| Formula | Space group | Theory | Remark | ΔE_f [eV/atom] | observed |
|---|---|---|---|---|---|
| tetragonal CaPdZnGa₂ | I4̄m2 | DFT (PBEsol) | - | -0.53 | - |
| trigonal ZrMo₃CN₃ | P3m1 | SevenNet-l3i5 (machine-learned potential) | - | -0.55 | - |
| tetragonal SrCa₂Si | P4/mmm | DFT-LDA | - | -0.20 | - |
| cubic NaBaAs | F4̄3m | MS2 | - | -0.88 | - |
| rhombohedral ordered In₀.₁₂₅Ga₀.₈₇₅As | R3m | r2SCAN meta-GGA | - | -0.44 | - |
| monoclinic Be₂Zn₂SeS₃ | C2 | r2SCAN+D3(BJ) | doubtful: it includes the strain energy of another functional's geometry | -1.07 | - |
| ZrTaW2Si2 | Fmm2 | r2SCAN meta-GGA | - | -0.37 | - |
| cubic Pd₃In | Pm3̄m | RPA@r2SCAN | - | -0.50 | Pd3In (I4/mmm): formation enthalpy -212.6 kJ/mol (powder, 320 K, liquid-tin solution calorimetry) |
| orthorhombic InAl₂P₂N | Imm2 | DFT-LDA | - | -0.62 | - |
| triclinic Al₂Si₂S₃O₃ | P1 | HSE06 hybrid DFT | - | -1.72 | - |
| cubic TaPtGa | F4̄3m | r2SCAN meta-GGA | - | -0.70 | - |
| CaSn2Te3 | P-3m1 | HSE06 hybrid DFT | - | -0.76 | - |
| tetragonal VTiCN | I4₁md | DFT (PBEsol) | - | -1.15 | - |
| orthorhombic TiZr₂N | Immm | DFT (PBEsol) | - | -1.04 | - |
| tetragonal HgPbS₂ | P4̄m2 | DFT-LDA | - | -0.25 | - |
| AgInTe2 | I-42d | PET-OMat-S (machine-learned potential) | - | -0.30 | formation enthalpy -123 kJ/mol, or -0.3187 eV/atom |
| orthorhombic TiMoSi | Ima2 | vdW-DF3-opt1 | - | -0.55 | - |
| Hf4RhAu | P4/mmm | r2SCAN meta-GGA | - | -0.55 | - |
| ZrCuPdAl | F-43m | mBEEF | - | -0.72 | - |
| W4Pd | Fmmm | DFT (PBEsol) | - | 0.05 | - |
| tetragonal LaAuIn₅ | P4/mmm | vdW-DF3-opt1 | - | -0.38 | - |
| trigonal ZrTiSnTe₆ | P3m1 | rVV10 | - | -0.50 | - |
| cubic NaCuS | F4̄3m | HSE06 hybrid DFT | - | -0.59 | - |
| tetragonal Ti₂Au | I4/mcm | HSE06 hybrid DFT | doubtful: it includes the strain energy of another functional's geometry | -0.08 | - |